compound & symmetry & theory & average volume per atom [Å^3/atom] & measured \\
\hline
monoclinic KClO3 & - & revTPSS & 18.7 & volume 17.05 Å³/atom (diffraction) \\
Yb2Ti2O7 & Fd-3m, no. 227 & vdW-DF2 & 12.3 & volume 11.48 Å³/atom (293 K, diffraction) \\
Co2TiGa & Fm-3m & vdW-DF-cx & 12.0 & volume 12.47 Å³/atom (diffraction) \\
GdFeO3 & Pnma, no. 62 & r²SCAN0 & 11.4 & volume 11.50 Å³/atom (diffraction) \\
tetragonal BaTiO3 & - & vdW-DF3-opt2 & 12.8 & volume 12.86 Å³/atom (diffraction) \\
KB3O5 & P2_1/c, no. 14 & LAK & 11.9 & - \\
C15 ScAl2 & Fd-3m, no. 227 & DFT (PBEsol) & 17.8 & - \\
rock-salt VN & Fm-3m & PBE+D3 & 8.5 & volume 8.79 Å³/atom (diffraction) \\
calcite-type ZnCO3 & - & HSE06+D3 & 9.3 & volume 9.39 Å³/atom (diffraction) \\
TiBr4 & Pa-3 & vdW-DF-cx & 35.6 & volume 35.67 Å³/atom (diffraction) \\
BaLa2ZnO5 & I4/mcm, no. 140 & r²SCANh & 15.3 & volume 15.37 Å³/atom (diffraction) \\
alpha-MnMoO4 & C2/m & rev-vdW-DF2 & 14.1 & volume 14.23 Å³/atom (diffraction) \\
Pd2Al & Pnma & r²SCAN+D4 & 14.2 & - \\
delta-AuSn & - & DFT (r2SCAN) & 23.1 & volume 22.35 Å³/atom (diffraction) \\
Sc5Ge3 & P6_3/mcm, no. 193 & DFT (PBE) & 20.3 & - \\
Gd(NO3)(OH)2 & P2_1, no. 4 & DFT (r2SCAN) & 10.1 & volume 10.11 Å³/atom (296 K, diffraction) \\
ferruccite (NaBF4) & Cmcm & vdW-DF3-opt2 & 11.8 & volume 12.11 Å³/atom (diffraction) \\
CsCl-type TlI & Pm-3m & PBE0 & 38.6 & volume 36.99 Å³/atom (diffraction) \\
orthorhombic YF3 & Pnma, no. 62 & r²SCAN+rVV10 & 11.8 & volume 11.95 Å³/atom (diffraction) \\
L12 CoPt3 & - & rev-vdW-DF2 & 14.4 & volume 14.06 Å³/atom (diffraction) \\
half-Heusler TiPtSn & - & vdW-DF-cx & 19.5 & volume 19.48 Å³/atom (diffraction) \\
tetragonal scheelite BiVO4 & - & HSEsol & 12.3 & BiVO4 (Pbcn): volume 13.44 Å³/atom (diffraction) \\
YNiAl2 & Cmcm, no. 63 & r²SCAN+D3 & 17.4 & - \\
eitelite Na2Mg(CO3)2 & - & HSE06+D3 & 10.1 & volume 10.54 Å³/atom (diffraction) \\
Cs2CuCl4 & Pnma, no. 62 & optB88-vdW & 32.0 & volume 32.86 Å³/atom (diffraction) \\
SrMg3SiN4 & I4_1/a, no. 88 & vdW-DF3-opt2 & 12.5 & volume 12.40 Å³/atom (293 K, diffraction) \\
Ba2GdInSe5 & Cmc2_1, no. 36 & optB86b-vdW & 29.8 & volume 29.57 Å³/atom (153 K, diffraction) \\
EuGa2Se4 & Fddd, no. 70 & B3LYP & 28.6 & volume 26.18 Å³/atom (diffraction) \\
tetragonal LiYF4 & - & hybrid DFT (HSE06) & 12.0 & volume 11.93 Å³/atom (diffraction) \\
Ni2MnGa & Fm-3m, no. 225 & vdW-DF2 & 13.2 & - \\
zinc-blende InSb & F-43m, no. 216 & optB86b-vdW & 35.5 & volume 34.12 Å³/atom (diffraction) \\
AlCl3 & C2/m, no. 12 & r²SCAN-L & 22.8 & volume 22.09 Å³/atom (diffraction) \\